tetragonal Tl2MnCl5Br (I4mm)
functional: HSE06
maximum local spin moment: 3.264 μ_B

monoclinic CuNiGe3O8 (Cm), -2.25% biaxial strain in the (100) plane, other dimensions held
functional: BEEF-vdW
maximum local spin moment: 1.539 μ_B

orthorhombic VClBr3 (Pmn21), at 1 GPa
functional: sX-LDA
maximum local spin moment: 1.352 μ_B

monoclinic WTi2O6 (C2)
functional: HSE06
maximum local spin moment: 0.773 μ_B

VSi5C6 (P3m1)
functional: HSE03
maximum local spin moment: 1.011 μ_B

triclinic Gd5ScTeO12 (P1)
functional: HISS
maximum local spin moment: 6.918 μ_B
enthalpy of mixing ΔH_mix from the R-3 end members Gd6TeO12 and Sc6TeO12: 13.11 meV/atom

cubic Ni4SnSiO8 (F-43m), at 2 GPa
functional: DD-r²SCANH
maximum local spin moment: 1.711 μ_B

SrCuO6I (P312), +1.5% uniaxial strain along [1-100]
functional: optB88-vdW+U
maximum local spin moment: 0.895 μ_B

rhombohedral MnMgC2O6 (R-3)
functional: HISS
maximum local spin moment: 4.526 μ_B

O (P42/mnm)
functional: r²SCAN+D3(BJ)-ATM
maximum local spin moment: 0.659 μ_B

MnTa2O6 (C2/m)
functional: PBEsol
maximum local spin moment: 4.203 μ_B

rhombohedral MnCaSe2 (R-3m)
functional: optPBE-vdW
remark: not the ground state
maximum local spin moment: 4.346 μ_B

NaTlFe2Se4 (C2), on the lattice of NaTlFe2S4
functional: mTASK
maximum local spin moment: 3.252 μ_B

rhombohedral CdMn2SnO6 (R3)
functional: OFR2
maximum local spin moment: 4.378 μ_B

tetragonal Sr2MnSeO6 (I4/m), on the lattice of Sr2MnTeO6
functional: PBEsol
maximum local spin moment: 2.655 μ_B

cubic Rb2VMnF6 (Fm-3m)
functional: r²SCAN+SOC
maximum local spin moment: 4.601 μ_B
magnitude of the largest atomic orbital magnetic moment: 0.027 μ_B

Mn3ZnS2Te2 (R3m), on the lattice of Cd3ZnS2Te2
functional: LDA
maximum local spin moment: 4.868 μ_B

Rb2MnI4 (I4/mmm)
functional: PBEsol+SOC
maximum local spin moment: 4.282 μ_B
magnitude of the largest atomic orbital magnetic moment: 0.029 μ_B

trigonal HfVI6 (P-31m)
functional: revPBE0
remark: not the ground state
maximum local spin moment: 2.606 μ_B

monoclinic SrRuO4F (C2/m), on the lattice of CaRuO4F
functional: HSE06
maximum local spin moment: 0.435 μ_B

cubic Ba2RuInO6 (Fm-3m)
functional: r²SCAN+D3(BJ)-ATM
remark: not the ground state
maximum local spin moment: 1.755 μ_B

rhombohedral YCrO3 (R-3c)
functional: r2SCAN
remark: not the ground state
maximum local spin moment: 2.372 μ_B
expt.: YCrO3 (orthorhombic perovskite, Pnma): ordered moment 2.45 μB (for Cr, 12 K, neutron powder diffraction)

trigonal InGeCrF6 (P3)
functional: LDA+U+SOC
maximum local spin moment: 2.952 μ_B
magnitude of the largest atomic orbital magnetic moment: 0.050 μ_B

K3La2TbS6 (C2/m)
functional: SCAN+rVV10
maximum local spin moment: 5.854 μ_B

cubic Eu2FeH6 (Fm-3m), +1% biaxial strain in the (001) plane
functional: PBEsol+U
maximum local spin moment: 6.839 μ_B
E(ε) − E(0): 0.889 meV/atom
direction-averaged in-plane stress σ_ip (positive for tension): 1.316 GPa

L12 Fe3Pt (Pm-3m)
functional: HSE06
maximum local spin moment: 3.314 μ_B
expt.: ordered moment 2.7 μB (for Fe)

trigonal HfVTi2S8 (P3m1)
functional: r2SCAN
maximum local spin moment: 1.223 μ_B

CsLiMnTe2 (I-4m2), +0.8% biaxial strain in the (001) plane
functional: PBEsol
remark: not the ground state
maximum local spin moment: 4.346 μ_B
E(ε) − E(0): 0.511 meV/atom
direction-averaged in-plane stress σ_ip (positive for tension): 0.328 GPa

monoclinic Rb2VBr4I2 (C2/m)
functional: mTASK
maximum local spin moment: 1.385 μ_B

orthorhombic BaCu3O4 (Cmmm), +3% uniaxial strain along [001]
functional: r2SCAN
maximum local spin moment: 0.566 μ_B
E(ε) − E(0): 2.600 meV/atom
uniaxial stress σ (positive in tension): 1.845 GPa

monoclinic PrGaSe2 (Pm)
functional: HISS
maximum local spin moment: 1.995 μ_B

rhombohedral AuCrSe2 (R3m)
functional: r2SCAN
maximum local spin moment: 3.058 μ_B